Relaxed structures from a DFT study of Mo on Ga's site in GaP (F-43m)

They can include metastable forms and reference structures, such as a clean host or a free molecule. Learned potentials proposed many of the starting structures, and made any amorphous part.

A periodic cell (Ga63MoP64, atomic moments summing to 0.8 μB), relaxed in r2SCAN:
128
Lattice="-10.904 0 10.904 0 10.904 10.904 -10.904 10.904 0" pbc="T T T"
Ga -2.731 2.732 -0.001
Ga -5.452 5.452 0.002
Ga -2.732 0.014 2.73
Ga -5.455 2.727 2.728
Ga -0.003 2.731 2.728
Ga -8.177 5.452 2.727
Ga -2.726 5.453 2.727
Ga -10.902 8.169 2.733
Ga -5.452 8.178 2.725
Ga -8.176 10.898 2.727
P -4.089 4.089 4.089
P -6.815 6.816 4.089
P -9.54 9.539 4.09
P -12.266 12.268 4.091
Ga -5.452 0.002 5.453
Ga -8.178 2.727 5.451
Ga -2.726 2.727 5.452
Ga -10.902 5.452 5.452
Ga -5.453 5.452 5.452
Ga -0.002 5.452 5.452
Ga -13.629 8.178 5.452
Ga -8.178 8.178 5.453
Ga -2.726 8.178 5.452
Ga -10.904 10.904 5.451
Ga -5.452 10.901 5.452
Ga -8.18 13.631 5.45
P -6.815 4.088 6.816
P -9.542 6.816 6.816
P -4.09 6.815 6.814
P -12.267 9.541 6.814
P -6.817 9.541 6.816
P -14.992 12.266 6.815
P -9.541 12.267 6.813
P -12.267 14.992 6.816
Ga -8.172 0.014 8.173
Ga -10.902 2.733 8.175
Ga -5.452 2.726 8.178
Ga -13.631 5.455 8.178
Ga -8.178 5.453 8.178
Ga -2.728 5.452 8.177
Ga -16.354 8.177 8.18
Ga -10.905 8.179 8.178
Ga -5.453 8.178 8.178
Ga -0.003 8.171 8.174
Ga -13.631 10.903 8.178
Ga -8.179 10.905 8.178
Ga -2.728 10.897 8.178
Ga -10.904 13.63 8.177
Ga -5.45 13.63 8.181
Ga -8.177 16.352 8.177
P -9.539 4.093 9.54
P -12.267 6.815 9.541
P -6.816 6.815 9.541
P -14.993 9.541 9.542
P -9.542 9.541 9.541
P -4.092 9.539 9.541
P -17.716 12.269 9.543
P -12.268 12.266 9.54
P -6.815 12.267 9.541
P -14.993 14.992 9.54
P -9.541 14.991 9.54
P -12.269 17.713 9.541
Ga -8.174 2.733 10.905
Ga -10.904 5.452 10.904
Ga -5.452 5.452 10.901
Ga -13.63 8.178 10.904
Ga -8.179 8.179 10.904
Ga -2.734 8.169 10.905
Ga -16.357 10.904 10.905
Ga -10.905 10.905 10.904
Ga -5.452 10.905 10.903
Ga -13.631 13.63 10.903
Ga -8.179 13.629 10.904
Ga -10.904 16.354 10.904
Ga -8.168 19.071 10.902
Mo -10.904 21.787 10.904
P -12.27 4.092 12.268
P -14.992 6.814 12.267
P -9.541 6.815 12.267
P -17.717 9.539 12.267
P -12.267 9.541 12.268
P -6.815 9.541 12.266
P -20.459 12.261 12.251
P -14.993 12.267 12.267
P -9.541 12.266 12.268
P -4.094 12.27 12.267
P -17.717 14.999 12.267
P -12.268 14.991 12.267
P -6.816 14.992 12.267
P -14.998 17.711 12.268
P -9.539 17.714 12.268
P -12.268 20.446 12.266
Ga -8.178 5.454 13.63
Ga -10.904 8.178 13.63
Ga -5.454 8.177 13.627
Ga -13.63 10.905 13.629
Ga -8.179 10.903 13.63
Ga -16.358 13.631 13.627
Ga -10.905 13.63 13.63
Ga -13.633 16.352 13.63
P -12.266 6.816 14.993
P -14.992 9.54 14.992
P -9.542 9.54 14.995
P -17.721 12.268 14.991
P -12.268 12.267 14.994
P -6.816 12.265 14.994
P -20.446 14.996 14.993
P -14.995 14.989 14.995
P -9.541 14.992 14.992
P -17.718 17.72 14.993
P -12.27 17.712 14.994
P -14.993 20.444 14.992
Ga -8.181 8.176 16.356
Ga -10.904 10.905 16.356
Ga -13.629 13.63 16.358
Ga -16.357 16.355 16.355
P -12.267 9.54 17.718
P -14.991 12.266 17.722
P -9.542 12.269 17.717
P -17.717 14.989 17.718
P -12.268 14.996 17.718
P -20.444 17.713 17.719
P -14.994 17.719 17.717
P -17.72 20.443 17.72
P -14.995 14.998 20.445
P -17.714 17.71 20.442
P -20.442 20.447 20.448
P -12.253 12.263 20.459

A periodic cell (Ga26MoP27, charge +1, net moment 2 μB), relaxed in HSE06:
54
Lattice="-8.178 0 8.178 0 8.178 8.178 -8.178 8.178 0" pbc="T T T"
Ga -2.729 2.738 0.031
Ga -5.42 5.43 0.029
Ga -2.751 0.043 2.749
Ga -5.452 2.737 2.729
Ga -0.029 2.742 2.731
Ga -2.731 5.46 2.731
Ga -5.439 8.174 2.739
Ga -8.154 5.43 2.757
P -4.087 4.093 4.089
P -6.815 6.824 4.094
P -9.538 9.546 4.098
Ga -5.428 0.043 5.428
Ga -2.726 2.736 5.45
Ga -0.027 5.432 5.421
Ga -5.448 5.459 5.445
Ga -2.735 8.174 5.445
Ga -8.151 2.738 5.45
Ga -10.895 5.459 5.462
Ga -8.178 8.183 5.458
Ga -5.458 10.901 5.459
P -6.815 4.107 6.813
P -9.538 6.821 6.817
P -4.096 6.824 6.812
P -12.255 9.546 6.817
P -6.817 9.542 6.817
P -9.537 12.264 6.817
Ga -5.446 2.744 8.144
Ga -2.757 5.431 8.146
Ga -8.178 5.464 8.179
Ga -10.896 8.182 8.178
Ga -5.459 8.183 8.178
Ga -8.178 10.9 8.178
Mo -8.168 16.271 8.187
P -9.542 4.106 9.543
P -12.26 6.825 9.543
P -6.817 6.821 9.539
P -15.011 9.542 9.518
P -9.539 9.542 9.54
P -4.1 9.547 9.54
P -12.275 12.259 9.547
P -6.818 12.265 9.539
P -9.577 14.969 9.571
Ga -5.462 5.46 10.894
Ga -8.178 8.182 10.897
Ga -10.897 10.902 10.898
P -9.542 6.825 12.263
P -6.818 9.546 12.258
P -12.264 9.558 12.269
P -14.986 12.259 12.259
P -9.547 12.258 12.278
P -12.266 14.986 12.267
P -9.512 9.53 15.026
P -12.256 12.257 14.988
P -14.958 14.969 14.961

A periodic cell (Ga26MoP27, charge -2, net moment 1 μB), relaxed in HSE06 with forces of up to 0.11 eV/Å left:
54
Lattice="-8.178 0 8.178 0 8.178 8.178 -8.178 8.178 0" pbc="T T T"
Ga -5.451 8.175 2.724
P -4.09 4.07 4.079
P -6.819 6.791 4.072
P -9.55 9.525 4.067
Ga -8.181 8.165 5.427
Ga -2.74 8.161 5.428
Ga -10.904 10.878 5.449
Ga -5.463 5.436 5.452
P -6.817 4.053 6.806
P -9.545 6.797 6.804
P -4.083 6.787 6.81
P -12.286 9.523 6.802
P -6.816 9.53 6.804
P -9.55 12.263 6.801
Mo -8.215 0.129 8.137
Ga -8.183 5.42 8.168
Ga -10.922 8.165 8.169
Ga -5.442 8.164 8.167
Ga -13.643 10.862 8.209
Ga -8.18 10.912 8.169
Ga -10.861 13.649 8.212
P -9.433 15.044 9.439
P -9.543 4.053 9.535
P -12.282 6.793 9.529
P -6.816 6.794 9.533
P -9.546 9.532 9.532
P -4.078 9.522 9.536
P -12.27 12.263 9.517
P -6.811 12.265 9.538
P -14.978 9.473 9.554
Ga -10.856 16.286 10.847
Ga -10.899 5.439 10.883
Ga -8.183 8.164 10.905
Ga -16.32 10.861 10.888
Ga -10.919 10.905 10.903
Ga -5.459 10.878 10.89
Ga -13.619 13.614 10.907
Ga -8.219 13.648 10.858
P -9.538 6.786 12.265
P -12.27 9.53 12.259
P -6.813 9.52 12.27
P -15.008 12.262 12.256
P -9.544 12.27 12.25
P -12.271 15.021 12.255
Ga -13.625 10.905 13.61
Ga -8.211 10.885 13.607
Ga -10.923 13.617 13.607
Ga -16.316 13.646 13.664
Ga -13.681 16.285 13.67
P -9.609 9.54 14.909
P -12.277 12.268 14.989
P -15.095 15.046 15.089
Ga -10.914 10.882 16.313
Ga -13.675 13.65 16.307

A periodic cell (Ga26MoP27, charge +3), relaxed in HSE06:
54
Lattice="-8.178 0 8.178 0 8.178 8.178 -8.178 8.178 0" pbc="T T T"
Ga -2.786 2.793 0.087
Ga -5.411 5.418 0.058
Ga -5.45 2.751 2.729
Ga -2.74 5.45 2.737
Ga -2.775 0.077 2.777
Ga -0.075 2.78 2.776
Ga -8.124 5.417 2.769
Ga -5.407 8.118 2.77
P -4.087 4.086 4.092
P -6.819 6.82 4.108
P -9.531 9.532 4.113
Ga -5.399 0.077 5.401
Ga -2.725 2.742 5.448
Ga -8.095 2.79 5.396
Ga -5.442 5.45 5.437
Ga -0.059 5.411 5.405
Ga -2.779 8.106 5.399
Ga -10.89 5.476 5.467
Ga -8.173 8.177 5.477
Ga -5.474 10.898 5.47
P -6.821 4.115 6.826
P -9.538 6.822 6.819
P -4.111 6.818 6.822
P -12.239 9.533 6.821
P -6.818 9.542 6.818
P -9.53 12.251 6.824
Ga -5.398 2.781 8.1
Ga -2.772 5.409 8.115
Ga -8.178 5.485 8.178
Ga -10.88 8.178 8.183
Ga -5.48 8.178 8.173
Ga -8.177 10.884 8.178
Mo -8.155 16.26 8.202
P -9.53 4.117 9.535
P -12.247 6.819 9.536
P -6.817 6.822 9.539
P -15.064 9.517 9.459
P -9.538 9.542 9.537
P -4.115 9.531 9.536
P -6.825 12.255 9.533
P -12.273 12.265 9.561
P -9.577 15.005 9.553
Ga -5.467 5.472 10.888
Ga -8.183 8.179 10.877
Ga -10.887 10.897 10.883
P -9.533 6.818 12.245
P -6.821 9.532 12.242
P -12.265 9.584 12.27
P -14.972 12.265 12.26
P -9.568 12.264 12.274
P -12.267 14.978 12.266
P -12.262 12.265 14.968
P -14.975 15.006 14.963
P -9.431 9.469 15.117

A periodic cell (Ga26MoP27, charge -3), relaxed in HSE06:
54
Lattice="-8.178 0 8.178 0 8.178 8.178 -8.178 8.178 0" pbc="T T T"
P -4.078 4.077 4.099
P -6.801 6.802 4.08
P -9.538 9.532 4.083
Ga -2.73 8.11 5.443
Ga -8.166 8.171 5.438
Ga -5.453 5.441 5.474
Ga -10.89 10.885 5.47
P -6.797 4.057 6.83
P -9.534 6.805 6.822
P -4.074 6.775 6.84
P -12.278 9.531 6.819
P -6.801 9.536 6.821
P -9.537 12.272 6.819
Ga -8.172 5.424 8.184
Ga -10.919 8.172 8.189
Ga -5.426 8.171 8.183
Ga -8.166 10.923 8.189
Ga -2.751 10.917 8.17
Ga -13.652 10.84 8.258
Ga -10.825 13.667 8.261
P -9.368 15.109 9.405
P -6.804 6.801 9.55
P -15.046 9.404 9.497
P -12.258 12.262 9.539
P -9.527 4.056 9.558
P -12.28 6.804 9.552
P -9.534 9.537 9.553
P -4.063 9.527 9.557
P -6.797 12.276 9.56
Ga -8.222 13.685 10.848
Ga -10.886 5.443 10.898
Ga -13.645 8.222 10.893
Ga -8.172 8.171 10.926
Ga -16.28 10.842 10.888
Ga -10.909 10.907 10.936
Ga -5.445 10.879 10.908
Ga -13.604 13.612 10.927
Ga -10.824 16.272 10.851
P -9.515 6.774 12.277
P -12.26 9.521 12.272
P -6.796 9.527 12.287
P -14.989 12.261 12.275
P -9.533 12.299 12.25
P -12.263 15.028 12.272
Ga -13.596 10.906 13.624
Ga -8.178 10.919 13.6
Ga -10.914 13.62 13.621
Ga -16.274 13.665 13.703
Ga -13.688 16.272 13.709
P -9.728 9.667 14.794
P -12.285 12.3 15.005
P -15.141 15.111 15.161
Mo -8.339 8.423 16.202
Ga -13.693 13.688 16.31

A periodic cell (Ga26MoP27, charge -1, net moment 2 μB), relaxed in HSE06 with forces of up to 0.10 eV/Å left:
54
Lattice="-8.178 0 8.178 0 8.178 8.178 -8.178 8.178 0" pbc="T T T"
Ga -2.728 5.431 2.709
Ga -5.429 8.162 2.748
Ga -8.174 10.88 2.728
P -4.098 4.07 4.082
P -6.82 6.798 4.083
P -9.553 9.521 4.075
Ga -8.185 8.168 5.441
Ga -2.765 8.155 5.418
Ga -10.907 10.885 5.445
Ga -5.469 5.431 5.454
Ga -8.175 13.645 5.471
P -6.822 4.052 6.815
P -9.551 6.8 6.809
P -4.099 6.79 6.812
P -12.279 9.526 6.8
P -6.822 9.535 6.808
P -9.553 12.262 6.805
Ga -2.752 10.883 8.149
Mo -8.197 0.152 8.156
Ga -8.188 5.427 8.169
Ga -10.92 8.169 8.172
Ga -5.454 8.169 8.17
Ga -13.633 10.87 8.193
Ga -8.185 10.91 8.172
Ga -10.878 13.646 8.193
P -9.549 4.053 9.529
P -12.276 6.795 9.534
P -6.822 6.797 9.532
P -9.55 9.535 9.534
P -4.091 9.524 9.542
P -12.273 12.267 9.522
P -6.818 12.265 9.539
P -9.463 15.031 9.457
P -14.946 9.501 9.606
Ga -8.187 8.168 10.899
Ga -10.917 10.905 10.899
Ga -5.466 10.883 10.896
Ga -13.63 13.619 10.904
Ga -8.201 13.647 10.871
Ga -10.876 16.302 10.861
P -9.55 6.796 12.256
P -12.271 9.54 12.262
P -6.818 9.52 12.269
P -15.01 12.269 12.264
P -9.546 12.272 12.251
P -12.278 15.012 12.259
Ga -13.633 10.904 13.618
Ga -8.199 10.891 13.605
Ga -10.921 13.623 13.613
Ga -13.673 16.303 13.661
P -9.628 9.539 14.894
P -12.282 12.273 14.989
P -15.082 15.026 15.066
Ga -13.668 13.646 16.328

A periodic cell (Ga26MoP27, charge -1), relaxed in HSE06 with forces of up to 0.10 eV/Å left:
54
Lattice="-8.178 0 8.178 0 8.178 8.178 -8.178 8.178 0" pbc="T T T"
Ga -2.738 5.446 2.721
Ga -8.172 10.885 2.712
P -4.097 4.069 4.082
P -6.821 6.805 4.075
P -9.549 9.532 4.079
Ga -5.458 5.446 5.441
Ga -8.187 8.166 5.438
Ga -5.465 10.908 5.445
Ga -10.907 10.89 5.451
P -6.816 4.079 6.8
P -9.548 6.799 6.809
P -4.093 6.804 6.806
P -12.279 9.532 6.809
P -6.823 9.529 6.808
P -9.548 12.263 6.809
Ga -8.187 5.427 8.171
Ga -10.919 8.167 8.17
Ga -5.454 8.167 8.171
Mo -0.01 8.169 8.168
Ga -13.646 10.884 8.185
Ga -8.186 10.902 8.171
Ga -10.901 13.629 8.188
P -9.557 4.079 9.541
P -12.281 6.804 9.535
P -6.824 6.799 9.532
P -15.013 9.513 9.523
P -9.549 9.529 9.534
P -4.095 9.533 9.533
P -12.281 12.259 9.526
P -6.825 12.265 9.532
P -9.513 15.003 9.5
Ga -13.636 8.192 10.898
Ga -8.186 8.166 10.903
Ga -10.912 10.908 10.892
Ga -5.467 10.892 10.89
Ga -13.631 13.625 10.903
Ga -8.206 13.627 10.888
Ga -10.893 16.332 10.876
P -9.552 6.804 12.265
P -6.824 9.534 12.262
P -12.276 9.556 12.259
P -15.008 12.259 12.253
P -9.549 12.259 12.265
P -12.277 15.016 12.258
Ga -10.916 8.19 13.62
Ga -8.202 10.889 13.627
Ga -16.348 13.628 13.633
Ga -10.922 13.629 13.613
Ga -13.659 16.332 13.642
P -9.544 9.521 14.99
P -12.271 12.259 14.987
P -15.037 15.003 15.02
Ga -10.908 10.888 16.333
Ga -13.648 13.628 16.328

A periodic cell (Ga26MoP27, net moment 3 μB), relaxed in HSE06 with forces of up to 0.12 eV/Å left:
54
Lattice="-8.178 0 8.178 0 8.178 8.178 -8.178 8.178 0" pbc="T T T"
Ga -2.725 0.021 2.721
Ga -8.179 5.471 2.727
Ga -8.169 10.896 2.727
Ga -5.417 8.165 2.763
P -4.09 4.087 4.086
P -6.812 6.813 4.099
P -9.541 9.549 4.093
Ga -10.908 5.458 5.45
Ga -2.764 8.166 5.412
Ga -5.457 0.021 5.452
Ga -2.723 2.736 5.457
Ga -5.461 5.44 5.46
Ga -8.177 8.183 5.452
P -6.826 4.069 6.818
P -9.54 6.814 6.814
P -4.102 6.817 6.809
P -12.264 9.546 6.817
P -6.818 9.551 6.813
P -9.538 12.284 6.814
Mo -8.19 0.077 8.168
Ga -8.181 5.447 8.176
Ga -13.631 5.472 8.18
Ga -2.727 5.473 8.17
Ga -10.902 8.181 8.178
Ga -5.459 8.184 8.174
Ga -13.631 10.897 8.184
Ga -8.178 10.92 8.177
P -9.536 4.068 9.533
P -12.259 6.815 9.545
P -6.819 6.814 9.537
P -4.095 9.547 9.536
P -9.543 9.551 9.537
P -12.267 12.275 9.531
P -6.818 12.286 9.539
P -9.526 15.014 9.53
P -14.935 9.503 9.598
Ga -10.897 5.441 10.892
Ga -5.455 5.456 10.901
Ga -8.182 8.184 10.896
Ga -10.906 10.914 10.903
Ga -5.46 10.913 10.895
P -9.546 6.816 12.253
P -6.819 9.547 12.26
P -12.268 9.555 12.265
P -15.002 12.275 12.267
P -9.541 12.28 12.262
P -12.27 15.01 12.263
Ga -8.182 5.475 13.628
Ga -13.631 10.913 13.627
Ga -8.194 10.904 13.615
P -9.617 9.535 14.914
P -12.273 12.278 14.994
P -15.004 15.016 15.01
Ga -10.916 10.903 16.341

A periodic cell (Ga26MoP27, net moment 1 μB), relaxed in HSE06 with forces of up to 0.14 eV/Å left:
54
Lattice="-8.178 0 8.178 0 8.178 8.178 -8.178 8.178 0" pbc="T T T"
Ga -2.737 0.025 2.731
Ga -5.455 2.737 2.723
Ga -8.174 5.449 2.736
P -4.093 4.102 4.086
P -6.814 6.823 4.086
P -9.544 9.55 4.09
Ga -5.448 0.026 5.442
Ga -8.175 2.737 5.449
Ga -2.729 2.74 5.448
Ga -8.18 8.184 5.446
Ga -10.901 5.456 5.452
Ga -5.457 5.463 5.45
P -6.818 4.1 6.812
P -9.544 6.825 6.812
P -4.093 6.823 6.81
P -6.818 9.545 6.812
P -12.265 9.551 6.811
P -9.544 12.274 6.815
Ga -10.901 2.732 8.178
Ga -5.46 2.732 8.171
Ga -13.614 5.446 8.177
Ga -8.181 5.462 8.175
Ga -2.744 5.451 8.175
Ga -10.909 8.185 8.175
Ga -5.453 8.185 8.173
Ga -8.181 10.91 8.174
Mo -8.178 16.317 8.175
P -9.543 4.1 9.538
P -12.266 6.821 9.541
P -6.818 6.827 9.538
P -15.018 9.546 9.523
P -9.543 9.545 9.538
P -4.095 9.551 9.538
P -12.277 12.264 9.538
P -6.817 12.271 9.536
P -9.554 14.992 9.549
Ga -8.189 2.737 10.902
Ga -10.904 5.462 10.901
Ga -5.46 5.459 10.897
Ga -13.629 8.187 10.902
Ga -8.183 8.185 10.904
Ga -10.905 10.91 10.898
P -9.546 6.824 12.267
P -12.271 9.557 12.262
P -6.818 9.55 12.261
P -14.995 12.266 12.263
P -9.544 12.266 12.265
P -12.269 14.998 12.266
Ga -8.186 5.451 13.616
Ga -10.912 8.189 13.624
Ga -13.634 10.91 13.63
P -9.523 9.545 15.004
P -12.262 12.262 14.99
P -14.979 14.988 14.985

A periodic cell (Ga26MoP27, charge +1, net moment 2 μB), relaxed in DD-RSH-CAM:
54
Lattice="-8.178 0 8.178 0 8.178 8.178 -8.178 8.178 0" pbc="T T T"
Ga -2.727 2.736 0.031
Ga -5.419 5.43 0.028
Ga -2.751 0.045 2.749
Ga -5.453 2.738 2.728
Ga -0.029 2.741 2.729
Ga -2.731 5.46 2.732
Ga -5.44 8.176 2.737
Ga -8.154 5.43 2.757
P -4.088 4.093 4.089
P -6.815 6.825 4.093
P -9.537 9.547 4.098
Ga -5.428 0.045 5.428
Ga -2.726 2.737 5.45
Ga -0.027 5.432 5.421
Ga -5.448 5.459 5.444
Ga -2.733 8.176 5.447
Ga -8.151 2.736 5.453
Ga -10.895 5.459 5.462
Ga -8.178 8.182 5.459
Ga -5.458 10.901 5.459
P -6.815 4.108 6.812
P -9.538 6.821 6.817
P -4.097 6.825 6.812
P -12.254 9.546 6.818
P -6.817 9.543 6.817
P -9.536 12.265 6.818
Ga -5.447 2.742 8.144
Ga -2.758 5.431 8.146
Ga -8.178 5.464 8.178
Ga -10.896 8.181 8.178
Ga -5.459 8.182 8.178
Ga -8.178 10.9 8.178
Mo -8.167 16.267 8.188
P -9.542 4.107 9.543
P -12.26 6.826 9.543
P -6.817 6.821 9.539
P -15.016 9.538 9.513
P -9.539 9.542 9.54
P -4.101 9.548 9.54
P -12.276 12.258 9.547
P -6.819 12.266 9.538
P -9.576 14.971 9.569
Ga -5.462 5.46 10.894
Ga -8.178 8.181 10.897
Ga -10.897 10.901 10.898
P -9.543 6.826 12.263
P -6.819 9.547 12.258
P -12.264 9.559 12.269
P -14.985 12.258 12.258
P -9.547 12.257 12.279
P -12.266 14.986 12.267
P -9.507 9.525 15.032
P -12.255 12.256 14.988
P -14.96 14.971 14.962

A periodic cell (Ga26MoP27, net moment 1 μB), relaxed in DD-RSH-CAM:
54
Lattice="-8.178 0 8.178 0 8.178 8.178 -8.178 8.178 0" pbc="T T T"
Ga -2.734 0.026 2.729
Ga -5.455 2.736 2.723
Ga -8.175 5.45 2.731
P -4.091 4.097 4.086
P -6.816 6.825 4.083
P -9.542 9.55 4.091
Ga -5.449 0.026 5.444
Ga -8.173 2.737 5.45
Ga -10.902 5.461 5.45
Ga -5.453 5.464 5.446
Ga -0.011 5.453 5.444
Ga -8.18 8.184 5.447
Ga -2.73 2.736 5.451
Ga -5.457 10.91 5.452
P -6.814 4.104 6.809
P -9.541 6.823 6.813
P -4.093 6.824 6.811
P -6.818 9.545 6.813
P -12.268 9.551 6.816
P -9.546 12.273 6.816
Ga -10.895 2.728 8.177
Ga -5.465 2.731 8.174
Ga -13.611 5.442 8.172
Ga -2.744 5.449 8.177
Ga -8.181 5.458 8.175
Ga -10.908 8.184 8.174
Ga -5.454 8.185 8.176
Ga -8.18 10.911 8.175
Mo -8.176 16.303 8.175
P -9.547 4.103 9.542
P -12.27 6.824 9.539
P -6.82 6.823 9.538
P -15.029 9.538 9.517
P -9.543 9.546 9.536
P -4.095 9.552 9.537
P -12.281 12.265 9.538
P -6.815 12.273 9.535
P -9.556 14.997 9.541
Ga -8.19 2.737 10.901
Ga -10.909 5.465 10.904
Ga -5.46 5.461 10.899
Ga -13.632 8.192 10.9
Ga -8.182 8.185 10.902
Ga -10.905 10.911 10.896
P -9.545 6.826 12.267
P -6.82 9.55 12.261
P -12.269 9.559 12.264
P -14.997 12.269 12.264
P -9.546 12.268 12.266
P -12.27 15.003 12.264
Ga -10.908 8.192 13.629
P -9.511 9.537 15.012
P -12.254 12.259 14.987
P -14.978 14.992 14.991

A periodic cell (Ga26MoP27, charge -2, net moment 1 μB), relaxed in DD-RSH-CAM:
54
Lattice="-8.178 0 8.178 0 8.178 8.178 -8.178 8.178 0" pbc="T T T"
Ga -5.451 8.175 2.723
P -4.092 4.073 4.08
P -6.817 6.792 4.074
P -9.549 9.524 4.069
Ga -8.18 8.165 5.429
Ga -2.741 8.161 5.427
Ga -10.906 10.88 5.445
Ga -5.464 5.434 5.455
P -6.817 4.05 6.807
P -9.544 6.799 6.807
P -4.084 6.789 6.81
P -12.283 9.524 6.801
P -6.816 9.529 6.805
P -9.549 12.259 6.8
Mo -8.214 0.118 8.137
Ga -8.182 5.419 8.167
Ga -10.922 8.165 8.17
Ga -5.442 8.165 8.166
Ga -13.639 10.863 8.21
Ga -8.181 10.908 8.169
Ga -10.863 13.646 8.209
P -9.44 15.044 9.443
P -9.542 4.051 9.532
P -12.278 6.793 9.532
P -6.819 6.798 9.53
P -9.546 9.529 9.533
P -4.078 9.522 9.535
P -12.267 12.265 9.523
P -6.812 12.26 9.539
P -14.982 9.475 9.552
Ga -10.898 5.434 10.883
Ga -8.183 8.165 10.906
Ga -16.319 10.865 10.893
Ga -10.916 10.901 10.903
Ga -5.456 10.878 10.891
Ga -13.623 13.617 10.903
Ga -8.215 13.647 10.859
Ga -10.86 16.288 10.852
P -9.547 12.274 12.247
P -9.54 6.788 12.262
P -12.271 9.532 12.256
P -6.812 9.524 12.268
P -15.001 12.265 12.26
P -12.272 15.013 12.256
Ga -13.624 10.901 13.613
Ga -8.213 10.886 13.604
Ga -10.92 13.619 13.609
Ga -16.32 13.644 13.66
Ga -13.678 16.289 13.665
P -9.607 9.539 14.913
P -12.281 12.274 14.985
P -15.091 15.044 15.082
Ga -10.919 10.885 16.312
Ga -13.674 13.65 16.312

A periodic cell (Ga26MoP27, charge +3), relaxed in DD-RSH-CAM:
54
Lattice="-8.178 0 8.178 0 8.178 8.178 -8.178 8.178 0" pbc="T T T"
Ga -2.782 2.789 0.083
Ga -5.412 5.419 0.058
Ga -5.45 2.75 2.729
Ga -2.74 5.45 2.738
Ga -2.774 0.077 2.776
Ga -0.072 2.777 2.773
Ga -8.125 5.418 2.768
Ga -5.41 8.122 2.768
P -4.086 4.085 4.092
P -6.819 6.821 4.107
P -9.529 9.531 4.114
Ga -5.4 0.078 5.402
Ga -2.724 2.741 5.449
Ga -8.1 2.787 5.4
Ga -5.442 5.45 5.437
Ga -0.059 5.412 5.405
Ga -2.775 8.112 5.403
Ga -10.889 5.475 5.468
Ga -8.172 8.176 5.478
Ga -5.474 10.898 5.47
P -6.822 4.115 6.826
P -9.538 6.822 6.819
P -4.111 6.82 6.822
P -12.239 9.533 6.823
P -6.818 9.542 6.818
P -9.529 12.251 6.825
Ga -5.4 2.778 8.101
Ga -2.771 5.41 8.114
Ga -8.178 5.485 8.178
Ga -10.878 8.177 8.184
Ga -5.48 8.178 8.172
Ga -8.177 10.883 8.179
Mo -8.155 16.258 8.202
P -9.53 4.116 9.534
P -12.247 6.821 9.537
P -6.817 6.822 9.539
P -15.068 9.512 9.454
P -9.538 9.543 9.538
P -4.116 9.531 9.534
P -6.826 12.254 9.532
P -9.572 15.009 9.547
P -12.273 12.265 9.562
Ga -5.467 5.472 10.887
Ga -8.184 8.178 10.876
Ga -10.887 10.897 10.883
P -9.534 6.821 12.246
P -6.824 9.532 12.242
P -12.265 9.586 12.27
P -14.971 12.265 12.259
P -9.568 12.264 12.274
P -12.267 14.976 12.266
P -12.262 12.266 14.968
P -14.981 15.011 14.968
P -9.428 9.465 15.121

A periodic cell (Ga26MoP27, charge -3), relaxed in DD-RSH-CAM:
54
Lattice="-8.178 0 8.178 0 8.178 8.178 -8.178 8.178 0" pbc="T T T"
P -4.078 4.078 4.099
P -6.801 6.802 4.079
P -9.539 9.533 4.082
Ga -2.73 8.104 5.443
Ga -8.165 8.171 5.438
Ga -5.454 5.441 5.474
Ga -10.891 10.885 5.47
P -6.795 4.057 6.832
P -9.534 6.807 6.823
P -4.074 6.772 6.843
P -12.28 9.532 6.819
P -6.801 9.537 6.821
P -9.537 12.274 6.818
Ga -8.171 5.424 8.185
Ga -10.919 8.172 8.19
Ga -5.426 8.171 8.184
Ga -8.166 10.924 8.189
Ga -2.75 10.918 8.173
Ga -13.654 10.838 8.261
Ga -10.824 13.667 8.262
P -9.366 15.111 9.401
P -6.804 6.802 9.55
P -15.053 9.4 9.49
P -12.258 12.262 9.539
P -9.525 4.056 9.56
P -12.281 6.805 9.552
P -9.534 9.538 9.553
P -4.061 9.525 9.559
P -6.795 12.276 9.562
Ga -8.221 13.686 10.847
Ga -10.822 16.27 10.85
Ga -10.886 5.443 10.897
Ga -13.647 8.222 10.891
Ga -8.171 8.171 10.926
Ga -16.278 10.84 10.886
Ga -10.908 10.907 10.938
Ga -5.443 10.877 10.909
Ga -13.604 13.613 10.928
P -9.513 6.771 12.276
P -12.259 9.519 12.272
P -6.795 9.525 12.288
P -14.989 12.261 12.275
P -9.532 12.301 12.251
P -12.263 15.03 12.272
Ga -13.594 10.906 13.625
Ga -8.174 10.919 13.601
Ga -10.913 13.621 13.622
Ga -16.273 13.664 13.703
Ga -13.69 16.27 13.711
P -9.73 9.669 14.791
P -12.285 12.302 15.007
P -15.146 15.113 15.163
Mo -8.346 8.426 16.195
Ga -13.695 13.689 16.31

A periodic cell (Ga26MoP27, charge -1, net moment 2 μB), relaxed in DD-RSH-CAM:
54
Lattice="-8.178 0 8.178 0 8.178 8.178 -8.178 8.178 0" pbc="T T T"
Ga -2.727 5.426 2.706
Ga -8.171 10.881 2.731
Ga -5.427 8.158 2.754
P -4.097 4.072 4.082
P -6.819 6.795 4.088
P -9.553 9.524 4.077
Ga -8.183 8.168 5.44
Ga -2.768 8.155 5.411
Ga -10.912 10.884 5.445
Ga -5.458 10.902 5.443
Ga -5.468 5.426 5.458
Ga -8.174 13.645 5.471
P -6.828 4.049 6.814
P -9.546 6.802 6.81
P -4.098 6.793 6.809
P -12.281 9.524 6.803
P -6.822 9.533 6.81
P -9.552 12.26 6.802
Ga -2.756 10.886 8.149
Mo -8.198 0.155 8.157
Ga -8.187 5.426 8.17
Ga -10.918 8.168 8.172
Ga -5.455 8.166 8.17
Ga -13.629 10.876 8.193
Ga -8.185 10.908 8.171
Ga -10.88 13.643 8.188
Ga -5.491 13.645 8.155
P -9.546 4.05 9.527
P -12.274 6.796 9.535
P -6.827 6.801 9.532
P -9.548 9.533 9.533
P -4.091 9.523 9.539
P -12.269 12.27 9.531
P -6.818 12.261 9.541
P -9.467 15.033 9.455
P -14.939 9.501 9.606
Ga -5.456 5.445 10.901
Ga -8.189 8.168 10.902
Ga -10.913 10.902 10.899
Ga -5.461 10.882 10.897
Ga -8.199 13.648 10.87
Ga -10.878 16.303 10.864
P -9.549 12.279 12.248
P -9.552 6.793 12.255
P -12.273 9.545 12.261
P -6.819 9.523 12.266
P -15.004 12.271 12.266
P -12.276 15.004 12.258
Ga -8.204 10.891 13.599
Ga -10.919 13.625 13.616
Ga -13.671 16.303 13.656
P -9.633 9.539 14.893
P -12.286 12.276 14.986
P -15.08 15.031 15.067
